DFT results

GeSnO3 (space group Amm2) by GW (G0W0 from PBE) → calculated energy band gap 2.11 eV
VCr2AlO6 (space group R3, No. 146) by DFT-PBE (remark: not the ground state) → elastic stiffness constant C44 123.2 GPa, largest on-site spin moment 2.438 μ_B
VWO5 (space group I4mm, No. 107), under 3 GPa pressure by DFT-PBEsol → lattice parameter a 5.075 Å, length of lattice vector c 8.779 Å, ρ 4.625 g/cc, mean distance to the closest neighbouring atom 1.800 Å, distance from vanadium to the closest atom in its first coordination shell 1.767 Å, maximum first-shell V–neighbour separation r_max 1.814 Å
SrBiFeMnO6 (space group R3, No. 146) by DFT (LDA) → largest on-site spin moment 3.764 μ_B
GdCuO2 (space group Ibam, No. 72) by PBE+U → net magnetization 0.00 Bohr magnetons per atom
Y3In4AlN8 (space group C222, No. 21), +4.5% strain applied along the [100] axis by MACE-MPA-0+D3(BJ) (machine-learned potential) → volume 13.2 Å³/atom
15R-SiC, +1.5% (0001) biaxial strain by BLYP → calculated E_g^dir 3.508 eV; vs experiment: unstrained SiC (cubic, F-43m): smallest direct gap 6.0 eV (300 K)
ScAlO3 (space group R3c, No. 161), +2% strain applied along the [1-100] axis by DFT-r2SCAN → ⟨ε_⊥⟩ -0.616 %
La2NiLiSb4 (space group P-4m2, No. 115) by PET-OMat-S (machine-learned potential) → enthalpy of formation -0.83 eV atom⁻¹
rock-salt HgO by r2SCAN+D3(BJ) → volume 14.3 Å³/atom; vs experiment: HgO (Imm2): volume 16.13 Å³/atom (diffraction)
BiGaS3 (space group R3c) by PET-OMAD-S (machine-learned potential) (remark: without LO-TO splitting) → top zone-centre optical mode 318 cm⁻¹
InScZnO4 (space group R3m), at 4 GPa by DFT (LDA) → volume 12.0 Å³/atom